Calculated properties

r2SCAN+SOC gives a (100)-oriented surface of YZnSn2 in No. 129 (8.6 Å film) (remark: doubtful: it includes the strain energy of another functional's geometry) a specific surface energy of 0.90 J/m2.
mBEEF gives ZrFe2Sn in Fm-3m a median energy of optical transitions of 2.740 eV.
DFT (r2SCAN) predicts that W(V)^{×} in V2WB6 in No. 191 (27-atom cell, from the pure elements) has an E_f of 2.28 eV.
r2SCAN+SOC gives V(Pd)^{×} (site 4 of 5) in ZrPd14Sn in No. 123 (32-atom cell) an average DOS within approximately ±0.4 eV of the Fermi level of 0.893 states/eV per atom.
DFT (LDA) predicts that YFeF6 in No. 12 (remark: doubtful: it includes the strain energy of another functional's geometry) has a ΔHf of -3.22 eV per atom.
DFT (r2SCAN) predicts that ordered CaZn2Ge0.5Si1.5 in No. 21 has an average DOS within approximately ±0.4 eV of the Fermi level of 0.168 states/eV per atom.
HSE06+D3 predicts that InBiS in No. 12 has a theoretical lowest direct bandgap of 1.213 eV.
DFT (r2SCAN) gives Sn(Bi) (site 1 of 3) in Bi4Se3O4 in No. 38 (12.5% Sn) a unit-cell edge length a of 8.374 Å, a lattice constant b of 3.819 Å, a lattice constant c of 14.04 Å, a mean dopant–neighbour distance over the 4 closest atoms of 2.296 Å and a per-atom volume change ΔV/V0 of 2.943 %.
PET-OMat-S (machine-learned potential) predicts that the (10-10) surface of Hf3IrAl3Si2 in P-62m (22.7 Å film) has a specific surface energy of 1.56 J/m2.
Experimentally, undoped MgSiO3 (enstatite, Pbca) has a band gap of 8.8 eV (300 K, normal-incidence specular reflectance). revPBE0 gives Co(Mg) in post-perovskite MgSiO3 (1 in 6) a theoretical largest Eg near the Fermi energy of 5.852 eV, a theoretical highest occupied to lowest unoccupied eigenvalue gap of 5.852 eV, a total spin magnetic moment of the cell of 3 μ_B and a maximum local spin moment of 2.703 μ_B.
DFT (r2SCAN) gives a (101)-oriented surface of Ca3La4 in No. 139 (11.1 Å film) a nearest-neighbor distance averaged over all atoms of 3.611 Å, a slab thickness between the outermost nuclei of 10.24 Å and a shortest interatomic distance d_min of 3.440 Å.
Experimentally, SnO2 (P42/mnm) has a band gap of 3.8 eV (rutile, powder, UV-vis-NIR diffuse reflectance). PBEsol+D3(BJ) gives rutile SnO2 in P42/mnm a theoretical lowest direct bandgap of 0.853 eV.
r2SCAN+SOC gives Au(Pd) (next to 8 Pd and 4 Pt) in Pt2Pd3 in No. 139 (1 in 15) (remark: doubtful: it includes the strain energy of another functional's geometry) an energy of substitution of -0.04 eV.
DFT-PBEsol predicts that Cl(O) (3-fold site) in EuTaO4 in No. 15 (1 in 16) has a unit-cell edge length a of 7.131 Å, a lattice constant b of 11.32 Å, a lattice constant c of 5.129 Å, a mean distance between the dopant and the closest atom of 2.439 Å and a per-atom volume change ΔV/V0 of 5.984 %.
DFT (r2SCAN) predicts that Al(i)^{×} in SrMgAl3 in No. 119 (45-atom cell, from the pure elements) (remark: doubtful) has an E_f of 2.11 eV.
PBEsol+DMFT gives a (001)-oriented surface of CoCu8 in No. 139 (5.3 Å film) a maximum dynamically screened moment of a d shell in the paramagnetic state of 1.791 μ_B and a largest instantaneous d-electron local moment of 1.905 μ_B.